At the GGA-PBEsol level, AgWO3 (Pm-3m) shows a lowest optical phonon frequency at Γ (imaginary shown as negative) of 77.17 cm^-1.

At the GGA-PBEsol level, CoMnY (Imma, no. 74) (+1% (001) biaxial strain) shows an a of 5.116 Å, a unit cell dimension b of 5.250 Å, a c-axis lattice parameter of 6.847 Å, a crystal density of 7.323 g/cm3, a ⟨dNN⟩ of 2.625 Å and a shortest Co nearest-neighbour distance of 2.508 Å.

At the GGA-PBE level, Fe2Pt3Ni3 (P-4m2) shows a magnetic moment per atom of 1.2 μB per atom.

Measurements on CdS (F-43m) find a volume of 24.81 Å³/atom (diffraction). At the DFT-LDA level, CdS (P-6m2) shows an atomic volume of 20 A^3/atom.

At the GGA-PBE level, Al₂Sc₃Y₂N₇ (Imm2, no. 44) shows a crystal density of 4.708 g/cm3, a ⟨dNN⟩ of 2.181 Å, an a of 3.167 Å, a unit cell dimension b of 4.656 Å, a c-axis lattice parameter of 22.23 Å and a mean distance between the aluminum site and the 6 closest atoms of 2.197 Å.

At the GGA-PBEsol level, TmNiP (F-43m) shows a calculated band gap Eg of 0.0 eV.

At the PET-MAD-S 1.6 (machine-learned potential) level, GaTlPAs (Pmm2, no. 25) (uniaxial ε_[001] = +2%, ε⊥ = 0) (remark: without LO-TO splitting) shows a maximum zone-center phonon frequency (no LO-TO splitting) of 298 cm^-1.

As measured, PtS2 (P-3m1) has a highest zone-centre phonon of 343 cm⁻¹ (film, Raman). According to r2SCAN+rVV10, PtS₂ (P3̄m1, no. 164) (remark: doubtful: it relaxed to a cell whose proportions differ from the given one's by over 8%; without LO-TO splitting) has a maximum zone-center phonon frequency (no LO-TO splitting) of 343 cm^-1.